HCdOCl (P63mc): theory against experiment

Lattice constant c
- calculated, DFT (PBEsol): 10.21 Å
- calculated, DFT (PBE): 10.69 Å
- calculated, r2SCAN meta-GGA: 10.26 Å
- lab: 10.29 Å (E0_3 type)
- lab: 10.27 Å (Cd(OH)Cl type (C27))
- lab: 10.235 Å (Cd(OH)Cl type (C27))

Volume
- calculated, MACE-MPA-0 (machine-learned potential): 16.07 Å³/atom
- calculated, PET-OMat-S (machine-learned potential): 16.03 Å³/atom
- calculated, r2SCAN+rVV10: 14.73 Å³/atom
- calculated, SCAN: 14.94 Å³/atom
- calculated, DFT-LDA: 14.18 Å³/atom
- calculated, SevenNet-0 (machine-learned potential): 16.21 Å³/atom
- calculated, r2SCAN+D4: 14.84 Å³/atom
- calculated, r2SCAN meta-GGA: 15.12 Å³/atom
- calculated, DFT (PBE): 16.1 Å³/atom
- calculated, DFT (PBEsol): 14.79 Å³/atom
- calculated, HSE06+D3: 14.63 Å³/atom
- calculated, SevenNet-l3i5 (machine-learned potential): 16.02 Å³/atom
- lab: 14.87 Å³/atom (diffraction)

Lattice constant a
- calculated, DFT (PBEsol): 3.659 Å
- calculated, DFT (PBE): 3.73 Å
- calculated, r2SCAN meta-GGA: 3.687 Å
- lab: 3.665 Å (diffraction)